Within HSE06+D3, Cl2O2Se (Fdd2) (external pressure of 8 GPa) (remark: doubtful) is found to have a direction-averaged hole mass m_h (harmonic mean) of 2.756 m_e.
sulvanite-type Cu3NbS4 was studied in PET-MAD-S 1.6 (machine-learned potential), where its average volume per atom equals 20.8 Å³ per atom. Experimentally, Cu3NbS4 (P-43m) has a volume of 20.80 Å³/atom (294 K, diffraction).
In3Mn2Pt (P4/mmm) was studied in SOGGA, where its magnetization M equals 0.92 μB per atom.
ordered GeS0.2Te0.8 (Imm2) was studied in r2SCAN+rVV10 (remark: doubtful: it includes the strain energy of another functional's geometry), where its ΔH_f equals -0.05 eV atom⁻¹.